Formula & Symmetry & System & Method & Remark & Mean atomic volume [Å^3/atom] & experimental value \\
\hline
SrAl$_2$SnO$_6$ & #121 & - & SevenNet-0 (machine-learned potential) & - & 11 & - \\
ordered Ge$_{0.5}$Si$_{0.5}$O$_2$ & #4 & -2.4% biaxial strain in the (100) plane & PET-OMat-S (machine-learned potential) & - & 15 & - \\
HgO & #154 & +1.5% uniaxial strain along [1-100] & PBE+D3 & - & 16 & unstrained HgO (Imm2): volume 16.13 Å³/atom (diffraction) \\
CsCl-type RuSc & - & - & PBE & - & 17 & volume 16.43 Å³/atom (diffraction) \\
CuCoNi & I4mm & - & PET-OMat-S (machine-learned potential) & - & 11 & - \\
Y$_3$Sc$_2$InN$_6$ & #156 & -0.5% biaxial strain in the (0001) plane & PET-MAD-S 1.6 (machine-learned potential) & - & 13 & - \\
WMoSe3Te & P3m1 & - & PBE+D3(BJ) & - & 21 & - \\
ordered PbS$_{0.5}$Se$_{0.5}$ & #166 & - & PET-MAD-S 1.6 (machine-learned potential) & - & 28 & - \\
ordered TiSi$_{0.5}$Ge$_{0.5}$ & #47 & at 5 GPa & PET-MAD-S 1.6 (machine-learned potential) & - & 15 & - \\
NbTi$_3$Si$_2$Ge$_2$ & #47 & at 2.5 GPa & PBEsol & - & 15 & - \\
Sn$_7$C & #215 & - & PBEsol & - & 29 & - \\
Ga3AlSb2As2 & Pmm2 & +1% biaxial strain in the (100) plane & PET-OMat-S (machine-learned potential) & - & 27 & - \\
La$_2$PbZrO$_6$ & #148 & - & SevenNet-0 (machine-learned potential) & - & 17 & - \\
NaLiTaNbO6 & R3 & - & SevenNet-l3i5+D3(BJ) (machine-learned potential) & - & 12 & - \\
Mg$_4$ZrGeO$_8$ & #12 & - & SevenNet-l3i5 (machine-learned potential) & - & 12 & - \\
cubic HfO$_2$ & - & - & PBEsol & - & 11 & volume 11.15 Å³/atom (diffraction) \\
Li$_2$SbNbO$_6$ & #38 & - & SevenNet-0 (machine-learned potential) & - & 15 & - \\
Ni$_2$Ti$_4$O$_9$F$_2$ & #12 & - & PBE+U & - & 14 & - \\
SnGeSSe & Pmn21 & - & rev-vdW-DF2 & - & 24 & - \\
ordered Mg$_{0.75}$Zn$_{0.25}$S$_{0.75}$Se$_{0.25}$ & #25 & - & WC & - & 23 & - \\
Ag$_5$PS$_4$Cl$_2$ & #38 & - & PET-MAD-S 1.6 (machine-learned potential) & - & 22 & volume 21.53 Å³/atom (diffraction) \\
FeI3O9 & P63 & +1.6% uniaxial strain along [0001] & SevenNet-0 (machine-learned potential) & not the ground state & 16 & - \\
ordered InP$_{0.5}$As$_{0.5}$ & #115 & +4.5% uniaxial strain along [001] & RPBE & - & 29 & - \\
ordered CdSe$_{0.25}$Te$_{0.75}$ & #6 & - & bond-order (force field) & - & 32 & - \\
clinoenstatite (MgSiO$_3$) & #14 & - & PBEsol & - & 10 & volume 10.41 Å³/atom (diffraction) \\
Zn2HfSiO6 & R3 & - & SevenNet-l3i5 (machine-learned potential) & - & 11 & - \\
cubic BaPbO$_3$ & - & - & PET-OMat-S (machine-learned potential) & - & 16 & BaPbO3 (C2/m): volume 15.47 Å³/atom (diffraction) \\
LiNiO$_2$ & #141 & - & PBE & - & 8 & - \\
Ge$_3$C$_5$ & #8 & - & optB88-vdW & - & 13 & - \\
Ga4PAs2Sb & Cm & - & r²SCAN & - & 24 & - \\
zhangpeishanite (BaFCl) & - & at 0.5 GPa & PET-OMat-S (machine-learned potential) & - & 24 & BaFCl (P4/nmm) at ambient pressure: volume 23.56 Å³/atom (diffraction) \\
MoTiAgAl6 & P2 & at 7.5 GPa & PBE & - & 15 & - \\